We ran PET-OMAD-S (machine-learned potential) on TaTi5C3 (P31m) and found that its Hill-averaged shear modulus G_H is 72.69 GPa, its E_Hill is 187.3 GPa, its elastic stiffness coefficient c11 is 335.8 GPa, its elastic stiffness coefficient c12 is 72.77 GPa, its elastic stiffness coefficient c13 is 58.62 GPa and its elastic stiffness coefficient c33 is 281.4 GPa.
We ran DFT (r2SCAN) on SrPdO3 (P63mc) and found that its CBM effective mass is 1.74 m₀.
We ran DFT (r2SCAN) on SrCuCl4 (I4/mcm) (remark: not the ground state) and found that its volume is 25.0 Å³ per atom.
We ran vdW-DF3-opt2 on AgCd2GaSe4 (I-42m) and found that its E_f is -0.51 eV per atom.
When wurtzite zinc telluride is calculated with DFT (r2SCAN), the unit-cell edge length a is 4.312 Å, the unit cell dimension c is 7.101 Å, the calculated density is 5.605 g/cc, the mean distance to the closest neighbouring atom is 2.647 Å and the mean nearest-neighbour (NN) distance of zinc for a coordination number of 4 is 2.648 Å. When it is measured, a = 4.31, c = 7.09 Å (wurtzite, 298 K). When ZnTe (F-43m) is measured, the density is 5.72 g/cm³.
We ran r2SCAN-L on ScCu2Al3 (P6/mmm) and found that its density of states within about 0.2 eV of the Fermi energy is 0.279 states/eV per atom.
We ran HISS on Cu2CdSnSeTe3 (Cm) (-3% axial strain in the [010] direction) and found that its volume is 28.3 Å³ per atom.
When CrSbF6 (R-3) is calculated with hybrid DFT (HSE06) (remark: doubtful: it relaxed to a cell whose proportions differ from the given one's by over 8%), the volume is 16.4 Å³ per atom.
We ran DFT (PBEsol) on yttrium oxide (Y2O3) (Pbcn) (10 GPa) and found that its volume is 13.1 Å³ per atom. When Y2O3 (Ia-3) at ambient pressure is measured, the volume is 14.87 Å³/atom (diffraction).
When La4NiPt3Si4 (C2) (at 0.5 GPa) is calculated with MACE-MPA-0 (machine-learned potential), the lowest optical phonon frequency at Γ (imaginary shown as negative) is 58.74 cm-1.
When ordered IrSi1.5Ge0.5 (Pm) is calculated with DFT (PBEsol), the volume is 15.7 Å³ per atom.
When ordered Ba0.5Sr0.5LaAu4 (Immm) is calculated with hybrid DFT (HSE06) (remark: doubtful: this method may have relaxed the cell to another structure than the given one), the ΔE_mix vs. P6/mmm BaLaAu4 and P6/mmm SrLaAu4 is 1.047 meV atom⁻¹.